At the r2SCAN level, Mg4SmTl5 (space group P4/m, No. 83) shows a volume of 24.7 Å3/atom. At the r2SCANh level, Ba2ClH3 (space group P-3m1, No. 164) shows a volume of 20.6 Å3/atom. According to r2SCAN+rVV10, AlFH2O2 (space group P2_1/c, No. 14) has a volume of 7.7 Å3/atom. At the PBE level, LaO6TaTi (space group P-31c, No. 163) shows a volume of 13.8 Å3/atom. At the r2SCANh level, Cl3HgTl (space group Pnma, No. 62) shows a volume of 28.6 Å3/atom. According to r2SCAN, Sr2Sb2O2Se3 (space group C2/c) has a volume of 25.1 Å3/atom. Experimentally, Sr2Sb2O2Se3 (P21/c) has a volume of 24.05 Å³/atom (295 K, diffraction). At the rev-vdW-DF2 level, BrOSm (space group P4/nmm, No. 129) shows a volume of 20.6 Å3/atom. In experiments on it, the volume is 20.50 Å³/atom (diffraction). At the r2SCAN+rVV10 level, IrS2Tl (space group P6_3/mmc, No. 194) shows a volume of 20.1 Å3/atom. According to r2SCAN, LiRh3B (space group Pm-3m) has a volume of 13.2 Å3/atom. According to r2SCAN+rVV10, Al2K2O7Sb2 (space group P-3m1, No. 164) has a volume of 16.8 Å3/atom. In experiments on Al2K2O7Sb2 (P-3m1), the volume is 17.00 Å³/atom (293 K, diffraction). At the r2SCAN+rVV10 level, Cl6Cs2IrLi (space group P-3m1, No. 164) shows a volume of 26.1 Å3/atom. According to r2SCAN+rVV10, HoSnBi (space group Cmcm) has a volume of 27.4 Å3/atom. At the r2SCAN level, Ta5V16Zr3 (space group P-43m, No. 215) shows a volume of 15.5 Å3/atom. According to PBE, BaCa2Sn2Sr (space group Pmn2_1, No. 31) has a volume of 36.9 Å3/atom. According to r2SCAN+rVV10, AsTb4Te3 (space group I4/mmm, No. 139) has a volume of 28.0 Å3/atom. According to r2SCAN, EuP2Rh2 (space group I4/mmm, No. 139) has a volume of 16.0 Å3/atom. According to r2SCAN+rVV10, CaHfK2Se4 (space group P2/m, No. 10) has a volume of 27.3 Å3/atom. At the r2SCANh level, La4O9S3Ti3 (space group P4/nmm, No. 129) shows a volume of 15.8 Å3/atom. According to r2SCAN+rVV10, I3Rb4 (space group I4/mmm, No. 139) has a volume of 48.0 Å3/atom. According to r2SCAN+U, CuMnP2O7 (space group C2) has a volume of 11.2 Å3/atom. At the r2SCAN level, kagome Fe3Sn2 (space group R-3m) shows a volume of 16.4 Å3/atom. According to r2SCAN, CsFeO4Ti (space group Cc, No. 9) has a volume of 19.0 Å3/atom. At the r2SCAN level, LaFe2As2 (space group I4/mmm) shows a volume of 18.9 Å3/atom. At the r2SCAN level, B3CrSe6 (space group P6_3/m, No. 176) shows a volume of 23.5 Å3/atom.